{"formula": "MgS", "sg": "R3m", "experimental value": "MgS (Fm-3m): volume = 17.61 Å³/atom (diffraction)", "xc": "PET-OMat-S (machine-learned potential)", "volume per atom [A^3/atom]": 23.1}
{"formula": "Mg2AgPtSb2", "sg": "P-4m2", "xc": "r2SCAN meta-GGA", "volume per atom [A^3/atom]": 21.8}
{"formula": "Ca2O2Br3", "sg": "C2/m", "xc": "r2SCAN meta-GGA", "mass per unit volume [g/cm3]": 3.273, "mean nearest-neighbour (NN) spacing [Å]": 2.308, "unit-cell parameter a [Å]": 13.32, "b lattice parameter [Å]": 4.238, "c-axis lattice parameter [Å]": 6.515, "conventional unit cell angle β [°]": 103.9}
{"formula": "L12 PdCu3", "sg": "Pm-3m", "case": "at 1.5 GPa", "xc": "DFT-LDA", "DOS near E_F (about ±0.2 eV) [states/eV per atom]": 0.371, "average band velocity magnitude at E_F [10⁵ m/s]": 7.062}
{"formula": "VPt4", "sg": "I4/m", "xc": "r2SCAN meta-GGA", "DOS near E_F (about ±0.2 eV) [states/eV per atom]": 1.155}
{"formula": "2H-zinc(II) selenide", "experimental value": "volume = 22.39 Å³/atom (diffraction)", "xc": "Stillinger-Weber (force field)", "volume per atom [A^3/atom]": 22.8}
{"formula": "Y2PdAg", "sg": "P4/mmm", "case": "(110) in-plane biaxial strain of +1%", "xc": "optPBE-vdW", "remark": "without LO-TO splitting", "highest phonon wavenumber at q = 0 (without LO–TO splitting) [cm-1]": 160}
{"formula": "V2Pd5Pt", "sg": "I4/mmm", "xc": "HSE03", "remark": "not the ground state", "DOS near E_F (about ±0.2 eV) [states/eV per atom]": 0.504, "spin polarisation near the Fermi level [%]": 24.22, "largest atomic spin magnetic moment [μB]": 1.844}
{"formula": "CuInSiS4", "sg": "I-4", "case": "(001) in-plane biaxial strain of -0.5%", "xc": "vdW-DF-cx", "strain-induced change in total energy [meV per atom]": 0.130, "average in-plane stress (tensile positive) [GPa]": -0.196}
{"formula": "In7N2P4As", "sg": "R3m", "case": "uniaxial strain ε = -1.5% along [11-20]", "xc": "HSE06 hybrid DFT", "calculated E_g [eV]": 0.26}
{"formula": "Heusler MnPd2In", "case": "(001) in-plane biaxial strain of +1.5%", "xc": "MACE-MPA-0 (machine-learned potential)", "strain-induced change in total energy [meV per atom]": -0.004, "average in-plane stress (tensile positive) [GPa]": 0.159}
{"formula": "BaNiCu2", "sg": "R-3m", "xc": "DFT (PBEsol)", "frequency of the lowest Γ-point optical mode (negative values denote imaginary frequencies) [cm-1]": 48.89, "phonon-limited in-plane resistivity ρ_ab at 300 K [μΩ cm]": 9.084, "phonon-limited electrical resistivity ρ_c at 300 K [μΩ cm]": 33.14, "dimensionless electron–phonon coupling λ_el-ph": 0.210, "electronic mean free path ℓ at 300 K [nm]": 11.30}